{"compound": "PuGa3", "space_group": "No. 221", "method": "HSE06", "remark": "doubtful: the cells may be in different spin or electronic states, so their differences needn't come from the stated change", "density of states N(E) averaged over approximately EF ± 0.4 eV [states/eV per atom]": 0.542, "largest atomic spin magnetic moment [μ_B]": 5.179}
{"compound": "bcc Sn", "method": "GFN1-xTB (tight binding)", "atomic volume [A^3/atom]": 19.7, "experiment": "Sn (I41/amd): volume = 27.06 Å³/atom (298 K, diffraction)"}